Simulation summary

Q: What does r²SCAN+rVV10 give for monoclinic MgZn<sub>2</sub>BeTe<sub>4</sub> [Pc]?
A: The energy of formation is -0.61 eV/atom.

Q: What does r²SCAN+rVV10 give for orthorhombic IrTe<sub>2</sub>I [Iba2]?
A: The volume is 28.3 Å³/atom.

Q: What does r²SCAN+rVV10 give for triclinic LiMo<sub>2</sub>O<sub>4</sub> [P-1]?
A: The theoretical least direct gap is 0.51 eV.

Task: estimate the r2SCAN result for orthorhombic YbGa<sub>2</sub> [Imma].
Answer: volume 20.0 Å³/atom
Experiment gives YbGa2 (P63/mmc) a volume of 20.60 Å³/atom (293 K, diffraction).